Simulation summary

| Formula | Space group | System | Theory | Remark | Highest phonon wavenumber at q = 0 (without LO–TO splitting) [cm⁻¹] | lab value |
|---|---|---|---|---|---|---|
| Cu-Au-Bi-In compound CuAu2BiIn | #156 | - | SevenNet-0 (machine-learned potential) | without LO-TO splitting | 146 | - |
| Ga2 In2 S3 Se1 | #156 | pressurized to 1.5 GPa | HSE06+D3 | without LO-TO splitting | 345 | - |
| cesium potassium telluride CsKTe | #166 | - | r²SCAN+D4 | without LO-TO splitting | 116 | - |
| stannite Cu2HgGeS4 | - | [001]–[110] shear strain: +3.38% | r²SCAN | without LO-TO splitting | 374 | - |
| titanium platinum silicide TiPtSi | #216 | pressurized to 2 GPa | r²SCAN | without LO-TO splitting | 301 | - |
| Pb3 S1 Se2 Sn1 Te1 | #25 | - | PBEsol | without LO-TO splitting | 179 | - |
| Zn6HfO8 | Fm-3m | - | PBEsol | without LO-TO splitting | 636 | - |
| MgZnHg4Se4Te2 | Cm | - | r²SCAN | without LO-TO splitting | 262 | - |
| Mg-Pt-Ga compound MgPtGa3 | #107 | - | PET-OMAD-S (machine-learned potential) | without LO-TO splitting | 258 | - |
| Al1 B1 N1 P1 | #25 | (010)-plane biaxial strain: -3%, cell clamped out of plane | r²SCAN | without LO-TO splitting | 851 | - |
| In2 S1 Se5 Y2 | #8 | -4.5% strain applied along the [001] axis | PET-OMat-S+D3(BJ) (machine-learned potential) | without LO-TO splitting | 288 | - |
| strontium rhodium antimonide SrRh2Sb2 | #154 | - | r²SCAN | without LO-TO splitting | 272 | - |
| zinc blende boron arsenide | - | (110)-plane biaxial strain: +2%, cell clamped out of plane | GFN1-xTB (tight binding) | without LO-TO splitting | 678 | unstrained BAs (zinc blende, F-43m): highest zone-centre phonon 698 cm⁻¹ (single crystal, 294 K, Raman spectroscopy) |
| Al3 As2 In1 N2 | #156 | - | PET-MAD-S 1.6 (machine-learned potential) | without LO-TO splitting | 701 | - |
| CrB-type YSi | Cmcm | -1.5% uniaxial strain along [010] | r²SCAN | without LO-TO splitting | 344 | - |
| Ga1 O3 Si1 | #162 | [0001]–[11-20] shear strain: +1.5% | r²SCAN | without LO-TO splitting | 829 | - |